| Formula | Space group | Method | Remark | Result | expt. |
|---|---|---|---|---|---|
| Hf₃SnO₈ | P4̄3m | PBEsol | doubtful: two programs disagree under PBEsol | low-frequency dielectric constant 33.6 | Hf3SnO8 (alloy, Pbcn): static permittivity 13 (dielectric measurement) |
| BaSrHf2O6 | P4/mmm | PBE | - | calculated Eg^dir 4.074 eV | - |